[PBE] L12 FeNi3, +1% strain applied along the [111] axis: mean density of states in a window of roughly ±0.2 eV centred on E_F = 0.768 states/eV per atom, average v_F = 3.129 10⁵ m/s, spin polarisation of the electronic states near the Fermi level = -60.92 %, largest local spin magnetic moment μ_spin = 2.905 μB, E_strained − E_unstrained = 0.979 meV atom⁻¹, tension-positive uniaxial stress = 3.027 GPa [experiment: unstrained FeNi3 (Pm-3m): ordered moment 2.97 μB (for Fe, neutron diffraction)]
[EAM (force field)] AgCoAl in R3m (remark: doubtful: it relaxed to a cell whose proportions differ from the given one's by over 8%): mean atomic volume = 14.9 A^3/atom
[PET-OMat-S (machine-learned potential)] SnSi3C2Ge2 in P3m1: mean atomic volume = 17.3 A^3/atom
[PBE] Sn3STe2 in I4/mmm: formation energy from the elements = -0.27 eV per atom
[PBE] Pb4Sn3Te7 in C2/m, ε = +3% along [100], all other strain components zero: E_strained − E_unstrained = 8.565 meV atom⁻¹, tension-positive uniaxial stress = 2.515 GPa
[Stillinger-Weber (force field)] ordered Cd0.875Hg0.125S in Cm, ε_biax = +1% in the (010) plane: E_strained − E_unstrained = 1.974 meV atom⁻¹, mean in-plane stress σ_∥ (positive = tensile) = 1.270 GPa
[PBEsol] WS2, sheet, -1% biaxial strain in its plane: m_h* (harmonic average over directions) = 0.421 m_e, E_strained − E_unstrained = 3.553 meV atom⁻¹, average in-plane stress σ_2D (+ tensile, − compressive) = -1.937 N/m
[PBEsol] anatase-type SnO2, P = 9 GPa: conduction-band effective mass = 0.24 m_e [experiment: SnO2 (P42/mnm) at ambient pressure: electron mass 0.3 m_e (density-of-states)]